Computed values

GeBiSbTe4 (space group C2/m) ((001)-plane biaxial strain: +1%) was studied in DFT (r2SCAN), where its theoretical band-gap energy equals 0.00 eV. In experiments on unstrained GeBiSbTe4 (trigonal, R-3m), the band gap is 0.2 eV.
SiGe (space group I212121) was studied in DFT (r2SCAN), where its speed of sound (shear waves, polycrystal) equals 4.010 km/s and its elastic Debye temperature θ_D equals 475.3 K.
Ti5SiN8 (space group I-4) (uniaxial strain ε = +2% along [100]) was studied in DFT-PBE, where its unit-cell edge length c equals 6.919 Å, its crystal density equals 3.647 g/cm3, its shortest bond length from Si to its first coordination sphere equals 1.775 Å, its d_max from Si to its first coordination shell equals 1.779 Å and its average lateral strain equals -0.949 %.
Within DFT-PBE, BaMgSe2 (space group R-3m) (at p = 6 GPa) is found to have a volume per atom of 25.5 Å3/atom.
InAl2N3 (space group P3m1) (uniaxial strain ε = +3% along [11-20]) was studied in DFT-PBE, where its average lateral strain equals -0.787 %.
Within PBE+D3, InAl2GaO6 (space group R3) ((0001)-plane biaxial strain: +2%) is found to have a volume per atom of 10.2 Å3/atom.
LuScO3 (space group P3m1) was studied in HSEsol, where its theoretical band-gap energy equals 5.31 eV.
Within DFT (r2SCAN), Hf3ZrO8 (space group P-42m) ((001)-plane biaxial strain: -2.25%) is found to have a volume per atom of 10.8 Å3/atom.
Within r²SCAN+SOC, In6AlN7 (space group C2/m) (remark: doubtful: it includes the strain energy of another functional's geometry) is found to have an E_form of -0.06 eV atom⁻¹.
cubic Heusler Mn3Ga (↑↓↑↓ spin stacking of (110) planes) was studied in DFT (LDA), where its theoretical band-gap energy equals 0.00 eV. In the lab, Mn3Ga (tetragonal DO22, I4/mmm) shows a band gap of 0 eV (a metal, no gap).
Within revPBE, Cu (space group Fm-3m) is found to have a volume per atom of 12.4 Å3/atom. Measurements on Cu (Fm-3m) find a volume of 11.81 Å³/atom (diffraction).
SbFeO3 (space group R3c) was studied in PET-OMat-S (machine-learned potential) (remark: not the ground state; without LO-TO splitting), where its highest Γ-point phonon frequency equals 669 cm⁻¹.
Sb2SSeI2 (space group Pmn21) was studied in MACE-MPA-0+D3(BJ) (machine-learned potential), where its incompressibility equals 23 GPa.
An atomically thin sheet of Ga4SeS3 was studied in r²SCAN+D3(BJ) (remark: doubtful), where its ionisation energy equals 6.43 eV.
PtAg3 (space group Pm-3m) was studied in DFT-PBE (remark: without LO-TO splitting), where its highest Γ-point phonon frequency equals 172 cm⁻¹.
WMo (space group R-3m) was studied in WC, where its density of states within about 0.2 eV of the Fermi energy equals 0.761 states/eV per atom and its Fermi-surface average of v_F equals 6.848 10⁵ m/s.